First-principles data

Cr₄AlGeC₂ in #187 by PBEsol -> lattice parameter a 2.856 angstrom, c 12.25 angstrom, D_calc 6.362 g cm⁻³, ⟨dNN⟩ 2.113 angstrom
carobbiite (potassium fluoride) by r2SCAN -> lattice parameter a 5.317 angstrom, D_calc 2.567 g cm⁻³, ⟨dNN⟩ 2.658 angstrom, shortest F–neighbor distance in the first coordination shell 2.658 angstrom, largest F–ligand distance in the first coordination shell 2.658 angstrom [expt.: a = 5.34 Å (298 K), density = 2.48 g/cm³ (cubic, 298 K)]
HfTi₃O₈ in #12, biaxially strained by +2% in the (100) plane by PBEsol -> lattice parameter a 9.037 angstrom, lattice constant b 6.149 angstrom, c 4.747 angstrom, D_calc 5.667 g cm⁻³, ⟨dNN⟩ 1.976 angstrom, shortest Ti–neighbor distance in the first coordination shell 1.954 angstrom
Zr₃O in #155 by PBE -> lattice parameter a 5.656 angstrom, c 31.29 angstrom, D_calc 6.660 g cm⁻³, ⟨dNN⟩ 2.274 angstrom, shortest O–neighbor distance in the first coordination shell 2.273 angstrom, largest O–ligand distance in the first coordination shell 2.280 angstrom
CdHgI₄ in #115 by PBE+D3(BJ) -> lattice parameter a 4.401 angstrom, c 12.47 angstrom, D_calc 5.641 g cm⁻³, ⟨dNN⟩ 2.826 angstrom
sodium orthostannate (Na₄SnO₄) in #2 by PBEsol -> lattice parameter a 5.874 angstrom, lattice constant b 5.887 angstrom, c 8.847 angstrom, D_calc 3.386 g cm⁻³, ⟨dNN⟩ 2.129 angstrom, shortest Na–neighbor distance in the first coordination shell 2.299 angstrom
CoZrP₂ in #129 by PBE -> lattice parameter a 3.596 angstrom, c 8.913 angstrom, D_calc 6.111 g cm⁻³, ⟨dNN⟩ 2.440 angstrom, shortest P–neighbor distance in the first coordination shell 2.240 angstrom, largest P–ligand distance in the first coordination shell 2.738 angstrom
Ga₅AlN₆ in #146, biaxially strained by -0.8% in the (0001) plane by r2SCAN -> lattice parameter a 5.453 angstrom, c 15.54 angstrom, D_calc 5.720 g cm⁻³, ⟨dNN⟩ 1.915 angstrom, shortest Al–neighbor distance in the first coordination shell 1.881 angstrom, largest Al–ligand distance in the first coordination shell 1.898 angstrom